First-principles data

the study of a defect in HSE06 (with r²SCAN+rVV10's lattice and size correction) run on rhenium ditelluride (P-1), ruthenium substituting for tellurium (Ru_Te) finished: defect's acceptor level by HSE06, above the valence-band top = 0.77 eV, defect's deepest level by HSE06, from the nearer band edge = 0.09 eV
RPBE run on ErPd3S4 (Pm-3n), (211) surface finished: surface energy = 0.48 J/m2
r²SCAN run on half-Heusler SnPtTi finished: electrons' distance to the next band at their edge = 0.06 eV, holes' least distance to the next band, among the states near their edge = 0.00 eV, hole mass in the lightest direction = 1.23 mₑ, hole mass in the heaviest direction = 1.23 mₑ, distance from the holes' edge to the other spin's = 0.00 eV, holes' distance to the next band at their edge = 0.00 eV
r²SCAN+rVV10 run on inverse perovskite InSc3N, (210) slab finished: work function = 3.42 eV
RPA, on RPBE's structures run on rhombohedral aluminium carbide, (0001) slab, sites: 2 finished: adsorption energy of CO in the RPA = -0.09 eV
r²SCAN run on AgRhS2 (P21/m), neutral S vacancy, S-rich finished: formation energy = 2.23 eV
r²SCAN+rVV10 run on BiSbTe2S (R3m) finished: formation energy = -0.26 eV/atom
r²SCAN+U run on β-nickel(II) pyrophosphate finished: shear modulus = 69 GPa, Young's modulus = 178 GPa
the study of a defect (r²SCAN+rVV10, against HSE06's band edges) run on Bi2OS2 (P4/nmm), nickel interstitial (Ni_i) finished: defect's formation energy in mid-gap, under the growth that favours it = 0.29 eV, interstitial's formation energy in mid-gap, from its element = 0.03 eV
r²SCAN run on Ti3La4O12 (R-3), neutral oxygen-site vacancy (V_O), O-rich limit finished: formation energy = 6.06 eV
r²SCAN run on YPd4In6 (P-6m2), no spin finished: formation energy = -0.57 eV/atom
r²SCAN run on MoCd7Ag16Si8O32 (P1) finished: density = 6.45 g/cm³, energy above competing phases = 147 meV/atom, cohesive energy = 4.40 eV/atom
HSE run on rock-salt BaS (Fm-3m) finished: formation energy = -2.31 eV/atom [experiment: formation enthalpy = -108.1 kcal/mol, or -2.344 eV/atom (298 K)]
r²SCAN run on Ti4GaN3 (P6_3/mmc), interstitial gallium (Ga_i) finished: binding energy of one added Ga atom = -1.94 eV, volume that one added Ga atom takes up = 11.8 Å³, change of the cell's net moment with one Ga atom added = 0.00 μB
r²SCAN run on Co3Ni2O8 (C2/m), (11-1) slab finished: surface energy = 1.16 J/m2
HSE run on sinhalite (AlMgBO4) finished: complexity factor of the electrons in HSE06 = 1, electron mass in HSE06, in the lightest direction = 0.45 mₑ, electron mass in HSE06, in the heaviest direction = 0.52 mₑ, least vertical distance from the electrons' band to the next, near its edge, in HSE06 = 1.52 eV, assured complexity factor of the electrons in HSE06 = 1, assured density-of-states mass of the electrons in HSE06 = 0.47 mₑ
r²SCAN+rVV10 run on Cd3HgTe4 (I-42m) finished: volume = 34.6 Å³/atom
r²SCAN+rVV10 run on Ga2BaI6 (P4_2/m), (101) slab finished: surface energy = 0.13 J/m2
the study of a defect (r²SCAN, against HSE06's band edges, with one trapped carrier's self-interaction removed) run on Al3InAs4 (P-43m), silicon substituting for arsenic (Si_As) finished: defect's formation energy in mid-gap, under the growth that favours it = 0.93 eV
r²SCANh run on HgLi2SiSe4 (I-42m) finished: magnetic moment = 0.00 μB/atom
HSE run on ZrPbO4 (I4_1/a) finished: calculated least direct gap = 2.94 eV, calculated band gap with spin-orbit coupling = 2.97 eV
r²SCAN run on ε-SnAg3 (Pmmn), neon interstitial (Ne_i) (remark: with the framework broken) finished: binding energy of one added Ne atom = -3.14 eV
r²SCAN+U run on Mo8Sc7MnBa16O48 (Fm-3m) finished: density = 6.18 g/cm³, energy above competing phases = -2 meV/atom
r²SCAN+rVV10 run on Sn3Zr5O (P6_3/mcm), (11-22) slab finished: work function = 3.87 eV
r²SCAN run on Ga (Cmce) finished: volume = 19.2 Å³/atom [experiment: volume = 19.59 Å³/atom (diffraction)]
r²SCAN run on TiV2C2 (Immm), along: 0 0 1 finished: ideal tensile strength = 49.0 GPa, tensile strain at the peak stress = 32 %
r²SCAN run on Ba7Zn8HfC8O24F16 (P1) finished: density = 4.88 g/cm³, energy above competing phases = 106 meV/atom, cohesive energy = 5.23 eV/atom
r²SCAN run on B11 AuTi (P4/nmm) finished: shear modulus = 68 GPa, Young's modulus = 179 GPa
r²SCAN run on TaPd6Ag (P4/mmm) finished: volume = 15.3 Å³/atom
r²SCAN run on Dy2Mn3Si5 (P4/mnc), dilute As solute finished: heat of solution of As = -0.24 eV, heat of solution of As at saturation = 1.56 eV, change of volume by one atom of As = 5.1 Å³, excess of the heat at saturation over that from the element = 1.80 eV
r²SCAN+rVV10 run on AgMg2GaTe4 (I-42m) finished: elongation of the equilibrium shape = 1.02, flatness of the equilibrium shape = 1, share of the equilibrium shape on its main form of face = 57 %, mean surface energy of the equilibrium shape = 0.45 J/m², formation energy of a 5 nm particle = -0.534 eV per atom, sphericity of the equilibrium shape = 0.92
HSE run on RhMn4S8 (C2/m) finished: calculated band gap = 0.23 eV